Within DFT-PBEsol, double perovskite LuNaCs2Cl6 (remark: without LO-TO splitting) is found to have a highest phonon wavenumber at q = 0 (without LO–TO splitting) of 290 1/cm.
Within DFT-PBE, magnesium tin nitride (MgSnN2) (#156) (-1% isotropic strain within the (0001) plane) (remark: without LO-TO splitting) is found to have a highest phonon wavenumber at q = 0 (without LO–TO splitting) of 647 1/cm.
ZrHfCs4I12 (#166) was studied in DFT-PBEsol (remark: without LO-TO splitting), where its highest phonon wavenumber at q = 0 (without LO–TO splitting) equals 198 1/cm.
Within GFN1-xTB (tight binding), AlGa2P2As (#156) (remark: without LO-TO splitting) is found to have a highest phonon wavenumber at q = 0 (without LO–TO splitting) of 374 1/cm.
Measurements on unstrained BaS (Fm-3m) find a highest zone-centre phonon of 150 cm⁻¹ (infrared reflection TO mode). Within DFT-PBEsol, B1 barium monosulfide (+2% [110] uniaxial strain) (remark: without LO-TO splitting) is found to have a highest phonon wavenumber at q = 0 (without LO–TO splitting) of 151 1/cm.
ordered Ge0.375Si0.625 (#35) (external pressure of 4 GPa) was studied in Tersoff (force field) (remark: without LO-TO splitting), where its highest phonon wavenumber at q = 0 (without LO–TO splitting) equals 546 1/cm.
Within DFT-r2SCAN, WTiC (#156) (remark: without LO-TO splitting) is found to have a highest phonon wavenumber at q = 0 (without LO–TO splitting) of 677 1/cm.
ScInNP (#156) was studied in PET-OMat-S (machine-learned potential) (remark: without LO-TO splitting), where its highest phonon wavenumber at q = 0 (without LO–TO splitting) equals 457 1/cm.
Within MACE-MPA-0 (machine-learned potential), TiSiC2 (P3m1) (-0.8% biaxial strain in the (11-20) plane) (remark: without LO-TO splitting) is found to have a highest phonon wavenumber at q = 0 (without LO–TO splitting) of 640 1/cm.
SnRuSr2O6 (#123) was studied in MACE-MPA-0 (machine-learned potential) (remark: not the ground state; without LO-TO splitting), where its highest phonon wavenumber at q = 0 (without LO–TO splitting) equals 724 1/cm.
Within DFT-PBE, cubic lanthanum aluminium oxide (#221) (+1.6% isotropic strain within the (001) plane) (remark: without LO-TO splitting) is found to have a highest phonon wavenumber at q = 0 (without LO–TO splitting) of 690 1/cm.
Within MACE-MPA-0+D3(BJ) (machine-learned potential), Zr3Pb2CaO9 (#99) (remark: without LO-TO splitting) is found to have a highest phonon wavenumber at q = 0 (without LO–TO splitting) of 791 1/cm.
Within PBE+D3(BJ), SnTiS4 (#164) (+1.6% isotropic strain within the (0001) plane) (remark: without LO-TO splitting) is found to have a highest phonon wavenumber at q = 0 (without LO–TO splitting) of 361 1/cm.
ScFeLa2O6 (#123) was studied in MACE-MPA-0 (machine-learned potential) (remark: without LO-TO splitting), where its highest phonon wavenumber at q = 0 (without LO–TO splitting) equals 664 1/cm.
As measured, Ga (Cmce) at ambient pressure has a highest zone-centre phonon of 246 cm⁻¹ (Raman scattering). Ga (Cmce) (at 2 GPa) was studied in DFT-PBE (remark: without LO-TO splitting), where its highest phonon wavenumber at q = 0 (without LO–TO splitting) equals 235 1/cm.
In the lab, SrF2 (Fm-3m) shows a highest zone-centre phonon of 383 cm⁻¹ (fluorite, 300 K). Within PBE+D4, cubic strontium difluoride (#225) (remark: without LO-TO splitting) is found to have a highest phonon wavenumber at q = 0 (without LO–TO splitting) of 279 1/cm.
Pt2CuHg (Fm-3m) was studied in PET-MAD-S 1.6 (machine-learned potential) (remark: without LO-TO splitting), where its highest phonon wavenumber at q = 0 (without LO–TO splitting) equals 155 1/cm.
Within PET-OMat-S (machine-learned potential), In3BP2As2 (Pm) (remark: without LO-TO splitting) is found to have a highest phonon wavenumber at q = 0 (without LO–TO splitting) of 551 1/cm.
As measured, In3P2Sb (alloy, F-43m) has a highest zone-centre phonon of 295 cm⁻¹ (film, room-temperature Raman scattering). In3P2Sb (#119) was studied in MACE-MPA-0 (machine-learned potential) (remark: without LO-TO splitting), where its highest phonon wavenumber at q = 0 (without LO–TO splitting) equals 298 1/cm.
TaSbS5 (#107) was studied in SevenNet-0 (machine-learned potential) (remark: without LO-TO splitting), where its highest phonon wavenumber at q = 0 (without LO–TO splitting) equals 454 1/cm.
NbLi3S4 (#215) was studied in DFT-PBE (remark: without LO-TO splitting), where its highest phonon wavenumber at q = 0 (without LO–TO splitting) equals 472 1/cm.
ZrSi3C4 (#160) was studied in PET-OMAD-S+D3(BJ) (machine-learned potential) (remark: without LO-TO splitting), where its highest phonon wavenumber at q = 0 (without LO–TO splitting) equals 860 1/cm.
Within DFT-PBEsol, Ti2BiKO6 (#121) (remark: without LO-TO splitting) is found to have a highest phonon wavenumber at q = 0 (without LO–TO splitting) of 782 1/cm.
When AlN (F-43m) is measured, the highest zone-centre phonon is 646 cm⁻¹ (film, infrared spectroscopic ellipsometry). Within DFT-PBEsol, aluminium nitride (AlN) (remark: without LO-TO splitting) is found to have a highest phonon wavenumber at q = 0 (without LO–TO splitting) of 712 1/cm.